## orthorhombic Mg3Ta2NbPt6 (space group No. 65)
HSEsol results
calculated electronic band gap: 0.00 eV

## monoclinic ordered AgGaSe0.5S0.5Te (space group No. 5), +1% (001) biaxial strain, out-of-plane dimension fixed
GW (G0W0@r2SCAN) results
calculated electronic band gap: 1.40 eV

## trigonal Au2CrO2 (space group No. 164), under biaxial strain of -1% in the (0001) plane
LDA results
calculated electronic band gap: 0.00 eV

## monoclinic Ba2N2Cl (space group No. 15)
HISS results
remark: doubtful: a missing or small moment may come from starting with too little spin, or none
calculated electronic band gap: 0.00 eV

## W2Ti2CuAl3 (space group P4mm)
HSE06 results
calculated electronic band gap: 0.00 eV

## tetragonal SrBaSi (space group No. 131)
HSE12 results
calculated electronic band gap: 0.39 eV

## Cd3HgTe4 (space group R3m)
evGW0@r2SCAN results
calculated electronic band gap: 0.94 eV
experiment: Cd0.75Hg0.25Te (alloy, F-43m): optical gap = 1.03 eV (film, electrodeposited, annealed at 300 C, optical absorption)

## orthorhombic SrAl2O4 (space group No. 62), under 5 GPa
HSE06 results
calculated electronic band gap: 6.30 eV
experiment: SrAl2O4 (P21) at ambient pressure: band gap = 6.5 eV

## Ba2SrO3 (space group Immm), +3% uniaxial strain along [010], other dimensions held
TASK results
calculated electronic band gap: 3.86 eV

## tetragonal ordered Mg0.5Cd0.5Se (space group No. 122)
HISS+SOC results
calculated electronic band gap: 2.83 eV

## tetragonal FeRh3Al2 (space group No. 123), uniaxial strain ε = -3% along [100]
HSE06 results
calculated electronic band gap: 0.00 eV

## MnFe2Ge (space group Fm-3m)
PBEsol+SOC results
calculated electronic band gap: 0.00 eV